Calculated properties

Calculations on monoclinic ordered In0.8Al0.2Sb0.6P0.4 (Cm) (+0.5% equibiaxial strain in (001)) with GGA-PBEsol (remark: doubtful: the gap is so narrow that the bands may be crossed or inverted) yield a calculated minimum direct band gap of 0.019 eV.
With GGA-PBEsol, we obtain for rhombohedral ordered Cd0.6Zn0.4S0.8Te0.2 (R3m) a calculated minimum direct band gap of 0.235 eV.
With GLLB-SC, we obtain for tetragonal ZrSnO4 (I-4m2) a calculated minimum direct band gap of 6.243 eV.
Calculations on rhombohedral CsNbCl6 (R-3) (under 8 GPa pressure) with M06-2X yield a calculated minimum direct band gap of 6.062 eV.
With M06-2X, we obtain for orthorhombic BaS3 (Cmcm) (in the BaSe3 lattice) a calculated minimum direct band gap of 4.218 eV. Experimentally, BaS3 (P-421m) has an optical gap of 2.6 eV (give or take 0.1, at room temperature, from a Tauc plot of transmittance, on a polycrystalline film).
With LDA, we obtain for rhombohedral LuLiSTe (R-3m) a calculated minimum direct band gap of 2.314 eV.
Calculations on In4Ga2P3As3 (P3m1) with GW (G0W0@HSE06) yield a calculated minimum direct band gap of 0.989 eV.
Calculations on orthorhombic ordered MgS0.2Se0.8 (Immm) (under 4 GPa pressure) with HSE yield a calculated minimum direct band gap of 2.825 eV.
Calculations on rhombohedral Sn3NO4F3 (R3) with rev-vdW-DF2 yield a calculated minimum direct band gap of 2.006 eV.
Calculations on monoclinic Sb2S3 (P2_1/m) (in the Sb2Se3 lattice) with HSE yield a calculated minimum direct band gap of 1.287 eV. In experiments on unstrained Sb2S3 (Pnma), the smallest direct gap is 1.72 eV (single crystal, direct, optical absorption).
With DD-r2SCANH, we obtain for orthorhombic Ga2S3 (Pbcn) a calculated minimum direct band gap of 1.910 eV. Experiment gives Ga2S3 (Cc) a band gap of 3.4 eV.
Calculations on SnSi3 (P3m1) (+0.75% biaxial strain in the (0001) plane) with B1WC (remark: doubtful) yield a calculated minimum direct band gap of 0.754 eV.
Calculations on trigonal AgLiZnTe2 (P3m1) with HSE yield a calculated minimum direct band gap of 1.464 eV.
With DD-PBE0+SOC, we obtain for monoclinic BaHfP2O8 (C2/m) (+1.5% strain along [001], no Poisson relaxation) a calculated minimum direct band gap of 8.723 eV.
With HSE06+D3, we obtain for CuAu-ordered CuAlSe2 (P-4m2) (-1.6% uniaxial strain along [110]) (remark: doubtful: the cell may not be fully relaxed) a calculated minimum direct band gap of 2.157 eV, an energy difference ΔE with respect to the unstrained lattice of 0.749 meV atom⁻¹ and a σ (uniaxial, tension positive) of -0.972 GPa. Measurements on unstrained CuAlSe2 (chalcopyrite, I-42d) find a band gap of 2.65 eV (110 K, direct).
Calculations on r-BS with HSE yield a calculated minimum direct band gap of 4.290 eV.